Simulation summary

Compound & Space group & System & experiment & Method & Result \\
\hline
ordered PdNi3Ge3.5Si0.5 & Pm, monoclinic & -0.5% equibiaxial strain in (001) & - & r²SCAN & lattice constant a 5.411 Å; lattice constant b 3.431 Å; lattice constant c 11.87 Å; density 8.302 g/cm³; mean distance to the nearest neighbour 2.348 Å; shortest distance from Ni to its first shell of neighbours 2.231 Å \\
Ta & Im-3m & - & a = 3.304 Å, density = 16.6 g/cm³ (cubic) & GGA-PBEsol & lattice constant a 3.283 Å; density 16.98 g/cm³; mean distance to the nearest neighbour 2.844 Å; shortest distance from Ta to another atom 2.844 Å \\
PbSi3C4 & P3m1, trigonal & uniaxial strain ε = -0.75% along [11-20] & - & GGA-PBE & lattice constant a 3.243 Å; lattice constant c 10.82 Å; density 5.747 g/cm³; mean distance to the nearest neighbour 1.922 Å; shortest distance from Pb to its first shell of neighbours 2.147 Å; longest distance from Pb to its first shell of neighbours 2.319 Å \\
Li8MnZnSi3 & R3c & - & - & GGA-PBE & lattice constant a 7.452 Å; lattice constant c 23.61 Å \\
Y2Fe2O3S3 & P-4m2, tetragonal & - & - & GGA-PBEsol & lattice constant a 3.624 Å; lattice constant c 11.31 Å; density 4.849 g/cm³; mean distance to the nearest neighbour 2.134 Å \\
CaZrCo4Si4 & C2/m & -0.75% uniaxial strain along [010] & - & GGA-PBEsol & lattice constant a 10.35 Å; lattice constant b 3.758 Å; lattice constant c 7.568 Å; density 5.809 g/cm³; mean distance to the nearest neighbour 2.352 Å; shortest distance from Zr to its first shell of neighbours 2.889 Å \\
hcp Ag & P63/mmc & +1.5% biaxial strain in the (11-20) plane & unstrained Ag (P63/mmc): a = 2.93, c = 4.79 Å (diffraction); unstrained Ag (phase not stated): density = 10.5 g/cm³ (293 K, cubic) & r²SCAN & lattice constant a 2.932 Å; density 10.16 g/cm³; strain normal to the (11-20) plane -1.530 % \\
BaSrZr2O6 & P4/mmm & +3% biaxial strain in the (001) plane & - & r²SCAN & lattice constant a 4.304 Å; lattice constant c 8.244 Å; density 5.475 g/cm³; mean distance to the nearest neighbour 2.276 Å; shortest distance from O to its first shell of neighbours 2.037 Å; longest distance from O to its first shell of neighbours 2.152 Å \\
Cu3Al & Pmmm & - & - & r²SCAN & lattice constant a 2.742 Å; lattice constant b 3.353 Å; lattice constant c 5.289 Å; density 7.433 g/cm³; mean distance to the nearest neighbour 2.531 Å; shortest distance from Cu to another atom 2.524 Å \\
Pt3PdGe2Si2 & Pm & +1.5% biaxial strain in the (010) plane & - & r²SCAN & lattice constant a 5.759 Å; lattice constant b 3.568 Å; lattice constant c 6.203 Å; density 11.63 g/cm³; mean distance to the nearest neighbour 2.454 Å; shortest distance from Pt to its first shell of neighbours 2.403 Å \\
AlB3N4 & P-6m2, hexagonal & - & - & rev-vdW-DF2 & lattice constant a 2.710 Å; lattice constant c 13.50 Å; density 2.233 g/cm³; mean distance to the nearest neighbour 1.565 Å \\
MgYLuO4 & I4mm, tetragonal & - & - & GGA-PBEsol & lattice constant a 3.733 Å; lattice constant c 11.54 Å; density 7.272 g/cm³; mean distance to the nearest neighbour 1.998 Å \\
Li3AgMn2O6 & C2/m, monoclinic & - & - & PBE+U & lattice constant a 5.080 Å; lattice constant b 9.018 Å; lattice constant c 5.446 Å; β of the conventional cell 109.8 ° \\
Si5C3Ge2 & R3m, rhombohedral & - & - & LDA & lattice constant a 3.324 Å; lattice constant c 44.40 Å; density 3.773 g/cm³; mean distance to the nearest neighbour 1.971 Å \\
Ta3Ru2Rh2Co5 & Pmm2 & -1.5% biaxial strain in the (001) plane & - & GGA-PBE & lattice constant a 3.707 Å; lattice constant b 3.714 Å; lattice constant c 11.43 Å; density 13.14 g/cm³; mean distance to the nearest neighbour 2.624 Å; shortest distance from Rh to its first shell of neighbours 2.624 Å \\
GdRuGe & Pnma, orthorhombic & - & a = 7.093, b = 4.429, c = 7.233 Å (X-ray diffraction, on the paper's own axes) & PBE+U & lattice constant a 7.145 Å; lattice constant b 4.475 Å; lattice constant c 7.258 Å \\